At the MACE-MPA-0 (machine-learned potential) level, GeSi4C4Sn in Imm2 (+1% biaxial strain in the (001) plane) shows a V/N of 13 Å3/atom.
According to Stillinger-Weber (force field), zinc-blende ZnS in F-43m (uniaxial strain ε = -0.5% along [110]) has a V/N of 20 Å3/atom. Experiment gives unstrained ZnS (F-43m) a volume of 19.78 Å³/atom (diffraction).
According to GGA-PBEsol, B1 yttrium nitride (uniaxial strain ε = -1.5% along [110]) has a V/N of 14 Å3/atom. In experiments on unstrained YN (Fm-3m), the volume is 14.50 Å³/atom (diffraction).
At the PET-MAD-S 1.6 (machine-learned potential) level, Ca2Si3C in R32 (uniaxial strain ε = +2.4% along [1-100]) shows a V/N of 18 Å3/atom.
According to GGA-PBE, Mg3CO in Cmme (under 4 GPa) has a V/N of 13 Å3/atom.
According to GGA-PBEsol, silver metasilicate in Cmcm has a V/N of 14 Å3/atom. As measured, Ag2SiO3 (P212121) has a volume of 13.35 Å³/atom (diffraction).
According to GGA-PBE, TaNbSe8 in P422 (-1.5% biaxial strain in the (001) plane) has a V/N of 23 Å3/atom.
At the r2SCAN+D3(BJ) level, zinc-blende aluminum antimonide shows a V/N of 29 Å3/atom. Measurements on AlSb (F-43m) find a volume of 28.86 Å³/atom (diffraction).
According to GGA-PBEsol, InGa5N4As2 in Cm (uniaxial strain ε = +1.5% along [010]) has a V/N of 15 Å3/atom.
According to SevenNet-0 (machine-learned potential), MgZnHF3 in Cmcm has a V/N of 12 Å3/atom.
According to GGA-PBEsol, baddeleyite titanium dioxide (under 7.5 GPa) has a V/N of 9 Å3/atom. As measured, TiO2 (P21/c) at ambient pressure has a volume of 8.68 Å³/atom (diffraction).
According to MACE-MPA-0 (machine-learned potential), ZrHf3Si4 in Pmm2 (under 6 GPa) has a V/N of 17 Å3/atom.
At the PET-OMAD-S+D3(BJ) (machine-learned potential) level, Al3B3N4As2 in P3m1 shows a V/N of 12 Å3/atom.
According to PET-OMat-S (machine-learned potential), GaAlCO in P3m1 has a V/N of 12 Å3/atom.
At the PET-OMAD-S (machine-learned potential) level, Sc2InAl3N6 in Amm2 shows a V/N of 10 Å3/atom.
According to r2SCAN+rVV10, CaLa2BiO6 in R-3 has a V/N of 16 Å3/atom.
According to SCAN, titanium monosilicide in Cmmm (-1% isotropic strain within the (001) plane) has a V/N of 14 Å3/atom.
According to revPBE, AuNi2Sn in Fm-3m has a V/N of 15 Å3/atom.
At the GGA-PBE level, In3Al2As2Sb3 in Imm2 (uniaxial strain ε = -1% along [001]) shows a V/N of 31 Å3/atom.
At the SCAN level, IrCu in P-6m2 shows a V/N of 13 Å3/atom.
At the GGA-PBE level, TiPtSi in F-43m (uniaxial strain ε = -0.5% along [001]) shows a V/N of 17 Å3/atom.
According to GGA-PBE, LaAgO2 in P-6m2 (-3% isotropic strain within the (0001) plane) has a V/N of 18 Å3/atom.
According to GGA-PBE, V3Sb2 in R-3m (-2% isotropic strain within the (0001) plane) has a V/N of 18 Å3/atom.
At the rev-vdW-DF2 level, Cd2Sb2O5 in P-3m1 shows a V/N of 15 Å3/atom.
At the MACE-MPA-0+D3(BJ) (machine-learned potential) level, InSb3Se2Te4 in Cm shows a V/N of 30 Å3/atom.
According to SevenNet-0 (machine-learned potential), La2NiZnSb4 in P-4m2 (-1.6% biaxial strain in the (110) plane) has a V/N of 25 Å3/atom.
At the PET-OMat-S (machine-learned potential) level, HfVO4 in P4/mmm shows a V/N of 10 Å3/atom.
According to PET-OMat-S (machine-learned potential), SnSiO4 in Pmn21 (-0.5% biaxial strain in the (001) plane) has a V/N of 10 Å3/atom.
At the GGA-PBE level, cadmium antimonide in Fm-3m shows a V/N of 27 Å3/atom. Experimentally, CdSb (Pbca) has a volume of 28.46 Å³/atom (diffraction).
According to CHGNet 0.3.0 (machine-learned potential), Ge5Sn in I-4m2 (remark: doubtful: it relaxed to a cell whose proportions differ from the given one's by over 8%) has a V/N of 26 Å3/atom.
According to PET-OMAD-S (machine-learned potential), carobbiite (potassium fluoride) has a V/N of 19 Å3/atom. Experimentally, it has a volume of 19.11 Å³/atom (diffraction).
According to r²SCAN, YLuSc8Ga2N12 in C2/m has a V/N of 12 Å3/atom.